DFT results

r2SCAN predicts that spinel copper thiochromite has a volume of 17.0 Å^3/atom. Measurements on it find a volume of 16.86 Å³/atom (diffraction).
r2SCAN gives Y3Mg2NbN6 (C2/m) a volume of 12.6 Å^3/atom.
r²SCAN+rVV10 gives YReNSeF2 (P-1) a volume of 16.3 Å^3/atom.
r²SCAN+rVV10 predicts that Na4MgWO6 (Fdd2) has a volume of 11.0 Å^3/atom.